{"compound": "rhombohedral Ba2Mg3Ga", "space_group": "#166", "method": "SevenNet-0 (machine-learned potential)", "cell volume per atom [Å3/atom]": 31.0}
{"compound": "rock-salt magnesium selenide", "system": "-3% (001) biaxial strain", "method": "PET-OMAD-S (machine-learned potential)", "cell volume per atom [Å3/atom]": 19.3}
{"compound": "MgPt5", "space_group": "Cmmm", "system": "-0.75% uniaxial strain along [100]", "method": "PET-OMAD-S (machine-learned potential)", "cell volume per atom [Å3/atom]": 14.9}
{"compound": "InGaB2N4", "space_group": "I-42m", "system": "+1.6% biaxial strain in the (110) plane", "method": "PET-OMat-S (machine-learned potential)", "cell volume per atom [Å3/atom]": 9.6}
{"compound": "trigonal Ir2In3", "space_group": "#164", "method": "DFT-r2SCAN", "cell volume per atom [Å3/atom]": 19.4}
{"compound": "hexagonal HfMgB4", "space_group": "#191", "system": "1/1 SL", "method": "AM05", "cell volume per atom [Å3/atom]": 9.7}
{"compound": "monoclinic SrIn2I4", "space_group": "#12", "system": "external pressure of 2 GPa", "method": "DFT-HSE06", "cell volume per atom [Å3/atom]": 39.0}
{"compound": "Ag2ZnSiS2Te2", "space_group": "C2", "method": "DFT-PBEsol", "cell volume per atom [Å3/atom]": 24.0}
{"compound": "rhombohedral Co3RhO8", "space_group": "#166", "method": "rVV10", "remark": "doubtful", "cell volume per atom [Å3/atom]": 10.5}
{"compound": "B2 rhodium aluminide", "method": "DFT-PBEsol", "cell volume per atom [Å3/atom]": 13.1}
{"compound": "trigonal PbCdSnS3", "space_group": "#156", "system": "+1.5% (0001) biaxial strain", "method": "MS2", "cell volume per atom [Å3/atom]": 23.8}
{"compound": "monoclinic Hf2TiMoN4", "space_group": "#10", "method": "r2SCAN+SOC", "cell volume per atom [Å3/atom]": 10.7}
{"compound": "cubic Sc3InO", "space_group": "#221", "method": "mBEEF", "cell volume per atom [Å3/atom]": 17.8}
{"compound": "tetragonal Ba2Ag2SeTeF2", "space_group": "#99", "system": "+3% (100) biaxial strain", "method": "PET-MAD-S 1.6 (machine-learned potential)", "cell volume per atom [Å3/atom]": 24.8}
{"compound": "wakefieldite (yttrium orthovanadate)", "system": "uniaxial strain ε = +1.5% along [001]", "method": "PET-OMAD-S (machine-learned potential)", "cell volume per atom [Å3/atom]": 13.2, "experimental value": "unstrained YVO4 (I41/amd): volume 13.28 Å³/atom (diffraction)"}
{"compound": "trigonal ZrTiVN3", "space_group": "#149", "method": "DFT-HSE06", "cell volume per atom [Å3/atom]": 10.5}
{"compound": "cubic Sc2Rh6B", "space_group": "#225", "method": "HISS", "cell volume per atom [Å3/atom]": 13.8}
{"compound": "Ba2PdSe", "space_group": "R-3m", "method": "DFT-PBEsol", "cell volume per atom [Å3/atom]": 34.1}
{"compound": "TiGe", "space_group": "P-6m2", "method": "PET-OMat-S (machine-learned potential)", "cell volume per atom [Å3/atom]": 21.5}
{"compound": "tetragonal Rb2NiO2", "space_group": "#139", "method": "PET-OMat-S (machine-learned potential)", "cell volume per atom [Å3/atom]": 23.5, "experimental value": "volume 22.82 Å³/atom (diffraction)"}
{"compound": "tetragonal LaCr2SiGeC", "space_group": "#99", "method": "DFT-r2SCAN", "cell volume per atom [Å3/atom]": 15.4}
{"compound": "rhombohedral ordered Ta0.75Nb0.25Te2", "space_group": "#166", "method": "r2SCAN+D3(BJ)", "cell volume per atom [Å3/atom]": 27.4}
{"compound": "rhombohedral Na2LaO6I", "space_group": "#148", "system": "+1% (11-20) biaxial strain", "method": "MACE-MPA-0 (machine-learned potential)", "cell volume per atom [Å3/atom]": 14.4}
{"compound": "tetragonal Ta4Cr3RuN4", "space_group": "#107", "method": "DFT-r2SCAN", "cell volume per atom [Å3/atom]": 11.2}
{"compound": "Zn2SnGeN4", "space_group": "I-4", "method": "DFT-PBEsol", "cell volume per atom [Å3/atom]": 12.3}
{"compound": "Pb4S2SeTe", "space_group": "I-4m2", "method": "r2SCAN+SOC", "cell volume per atom [Å3/atom]": 29.4}
{"compound": "trigonal In2Al4Sb3As3", "space_group": "#156", "method": "DFT-HSE06", "cell volume per atom [Å3/atom]": 27.7}
{"compound": "orthorhombic barium disulfide (BaS2)", "space_group": "#71", "system": "+1.2% (010) biaxial strain", "method": "WC", "cell volume per atom [Å3/atom]": 29.5, "experimental value": "unstrained BaS2 (C2/c): volume 29.04 Å³/atom (diffraction)"}
{"compound": "TlScTe2", "space_group": "R3m", "method": "HISS", "cell volume per atom [Å3/atom]": 31.9}
{"compound": "tetragonal LaPdHgGa2", "space_group": "#119", "method": "SevenNet-l3i5 (machine-learned potential)", "cell volume per atom [Å3/atom]": 21.3}
{"compound": "triclinic AgMnInTe3", "space_group": "#1", "system": "+1.5% (100) biaxial strain", "method": "DFT-PBEsol", "cell volume per atom [Å3/atom]": 31.9}
{"compound": "rhombohedral BaPdInGa", "space_group": "#160", "method": "DFT-HSE06", "cell volume per atom [Å3/atom]": 27.3}